DFT results

r²SCAN+rVV10 gives the (101) surface of LiMgMnIn12Ga2As16 in C2 a surface energy per unit area of 0.71 J m⁻². hybrid DFT (HSE06) predicts that GeMg38O40 in I4/m, #87 has a calculated E_gap of 6.17 eV. r²SCAN+rVV10 predicts that a neutral vacant cadmium site in Cd11Hg9S16Te4 in P-4, #81 has a ΔM_tot per vacancy of 0.00 Bohr magnetons. DFT (r2SCAN) gives GeLa17ScSi18Zn17 in Pmm2, #25 a G of 62 GPa. r²SCAN+rVV10 gives La2P7Pd12 in P-6, #174 a density of 8.83 g/cc, a formation energy with respect to competing phases of 31 meV/atom, a cohesive energy Ec of 4.90 eV atom⁻¹ and a density of states at the Fermi level of 0.46 per eV per atom. DFT (r2SCAN) predicts that AsB2FeNi4Zn2 in P4/mbm, #127 has a net magnetic moment μ of 0.00 μ_B/atom. DFT (r2SCAN) predicts that BiCLa3 (112) in Pnma, #62 has an E_vac − EF of 2.52 eV. r²SCAN+rVV10 gives K2SnTe5 in I4/mcm a mean atomic volume of 34.4 Å³/atom. r²SCAN+rVV10 gives the (10-11) surface of BiPt2P7F24 in R3m a surface energy per unit area of 0.13 J m⁻². r²SCAN+U predicts that MoO6W in P-6, #174 has a G of 31 GPa and a modulus of elasticity in tension of 75 GPa. r²SCAN+rVV10 predicts that LaS6Sb3 in P2_1/m, #11 has a net magnetic moment μ of 0.00 μ_B/atom. hybrid DFT (HSE06) gives AsMgTl in P2_1/m, #11 a calculated E_gap of 0.68 eV. hybrid DFT (HSE06) predicts that As2O5 in C2/c has a calculated lowest direct bandgap of 4.43 eV, a bandgap calculated with spin–orbit coupling (SOC) of 4.31 eV, a density of 4.45 g/cc and a formation energy with respect to competing phases of 82 meV/atom. When As2O5 (amorphous) is measured, the density is 4.32 g/cm³ (298 K). DFT (r2SCAN) gives PdTi in Pnma, #62 a mean atomic volume of 15.6 Å³/atom. In experiments on PdTi (Pm-3m), the volume is 16.08 Å³/atom (diffraction). DFT (r2SCAN) predicts that K4MgCrMo2O12 in P-3 (element: Li) has a specific capacity Q at full Li insertion of 43 mAh/g. an optimally tuned hybrid (PBE-based, with a spin-orbit correction) gives HfK2O3 in P6_3/mcm, #193 a calculated Eg,dir − Eg,fund (OT hybrid functional) of 0.00 eV. DFT (r2SCAN) predicts that HfO3Tl2 in Cmcm, #63 has a density of 9.44 g/cc, a formation energy with respect to competing phases of 143 meV/atom and a cohesive energy Ec of 5.27 eV atom⁻¹. DFT (r2SCAN) predicts that uranyl pyrovanadate (U2V2O11) in P2_1/c, #14 has a density of 5.18 g/cc, a formation energy with respect to competing phases of 11 meV/atom and a cohesive energy Ec of 6.33 eV atom⁻¹. When U2V2O11 (monoclinic) is measured, the density is 5.54 g/cm³ (X-ray density). DFT (r2SCAN) gives Ni12Zn4B in Im-3m a maximum local moment m_max of 0.51 Bohr magnetons, a magnetization of 0.25 T, a magnitude of the spin polarization at the Fermi level of 73 % and a ferromagnetic stabilization energy relative to the lowest competing magnetic order of 39 meV per magnetic atom. r²SCAN+U gives Sc7W3O20 in P21212 (element: O) an E_f(V_O) at the surface of 2.48 eV. DFT (PBEsol) predicts that Rh2TlAs2 in I4/mmm has a mean atomic volume of 20.4 Å³/atom. rev-vdW-DF2 predicts that beta-arsenic(III) telluride in R-3m, #166 has a vacuum-level shift from one side of a freestanding layer to the other of 0.00 eV. DFT (r2SCAN) gives Bi2Ga3La3O12 in Ia-3d, #230 a density of 7.01 g/cc, a formation energy with respect to competing phases of 45 meV/atom and a cohesive energy Ec of 5.45 eV atom⁻¹. DFT (PBEsol) gives CoNbSi in Pnma, #62 a B0 of 237 GPa.